| compound | space group | system | theory | remark | result | experimental value |
|---|---|---|---|---|---|---|
| hexagonal TaWS$_{4}$ | P$\bar{6}$m2, No. 187 | - | PBE+D3(BJ) | - | crystallographic density D$_{x}$ 7.543 g/cm3; mean NN distance 2.436 Å; lattice parameter a 3.227 Å; cell parameter along the c axis 12.03 Å; avg. NN distance at the W site (6 neighbors) 2.422 Å | - |
| monoclinic TiGe$_{3}$O$_{8}$ | C2/m, No. 12 | +2% biaxial strain parallel to (010) | DFT-PBEsol | - | conduction-band effective mass 1.15 mₑ | - |
| Cs2LiGaBr6 | P4/mmm | - | SevenNet-l3i5 (machine-learned potential) | - | E$_{form}$ -1.40 eV atom⁻¹ | - |
| monoclinic AlTaO$_{4}$ | C2/c, No. 15 | - | WC | doubtful: it includes the strain energy of another functional's geometry | energy difference ΔE with respect to the P$\bar{4}$m2 phase -142.8 meV/atom | - |
| trigonal BeZnSeTe | P3m1, No. 156 | - | DFT-PBEsol | - | conduction-band effective mass 0.21 mₑ | - |
| RuHfSr$_{2}$O$_{6}$ | P4/mmm | - | DFT-PBE | - | E$_{form}$ -2.57 eV atom⁻¹ | - |
| In2BSb3 | Imm2 | - | DFT-PBEsol | - | crystallographic density D$_{x}$ 5.977 g/cm3; mean NN distance 2.466 Å; lattice parameter a 4.221 Å; b lattice parameter 12.84 Å; cell parameter along the c axis 6.210 Å; avg. NN distance at the B site (4 neighbors) 2.346 Å | - |
| MgZnO2 | P-4m2 | - | PBE+D3 | - | calculated energy gap 1.92 eV | MgZnO2 (alloy, P63mc): band gap 4.5 eV (film) |
| monoclinic Ag$_{2}$Cu$_{3}$InSn$_{2}$ | Pm, No. 6 | - | TPSS | - | density of states N(E) averaged over approximately E$_{F}$ ± 0.2 eV 0.341 states/eV per atom | - |
| hexagonal CsRbMg$_{2}$Cl$_{6}$ | P$\bar{6}$m2, No. 187 | -3% biaxial strain parallel to (0001) | DFT-PBE | - | lattice parameter a 7.116 Å; cell parameter along the c axis 6.274 Å; crystallographic density D$_{x}$ 2.895 g/cm3; mean NN distance 2.719 Å; shortest center-to-vertex distance in the Cl coordination polyhedron 2.508 Å; largest Cl–ligand distance in the first coordination shell 2.510 Å | - |
| SnPt$_{3}$S$_{2}$Se$_{6}$ | - | 2D form, ε$_{xx}$ = +1.6%, other strain components zero, x ∥ shortest lattice vector | DFT-PBE | - | mean NN distance 2.494 Å; thickness excluding van der Waals radii 3.083 Å; shortest center-to-vertex distance in the Se coordination polyhedron 2.525 Å; largest Se–ligand distance in the first coordination shell 2.733 Å | - |
| orthorhombic LiCuVO$_{4}$ | - | -3% biaxial strain parallel to (010) | MACE-MPA-0 (machine-learned potential) | - | volume per atom 10.3 Å³ per atom | unstrained LiCuVO4 (Imma): volume 10.29 Å³/atom (diffraction) |
| inverse perovskite Ti$_{3}$InC | - | - | DFT-PBE | - | density of states N(E) averaged over approximately E$_{F}$ ± 0.2 eV 0.701 states/eV per atom | - |
| cubic ordered Cs$_{0.5}$K$_{0.5}$ | Pm$\bar{3}$m, No. 221 | -3% (001) biaxial strain, out-of-plane dimension fixed | DFT (r2SCAN) | without LO-TO splitting | highest optical phonon frequency at Γ 58 cm^-1 | - |
| B1 ZnO | - | [110]–[001] shear strain: +3% | GW (G₀W₀@PBE) | - | calculated lowest direct band-gap energy E$_{dir}$ 2.837 eV | unstrained ZnO (P63mc): band gap 3.3 eV (298 K) |
| rhombohedral PbSi$_{4}$C$_{5}$ | R3m, No. 160 | -2.4% biaxial strain parallel to (0001) | hybrid DFT (HSE06) | - | calculated energy gap 0.94 eV | - |